compound; space group; theory; volume [Å³ per atom]; expt.
LiPt; P213; PET-MAD-S 1.6 (machine-learned potential); 13.3; LiPt (P-6m2): volume = 13.62 Å³/atom (diffraction)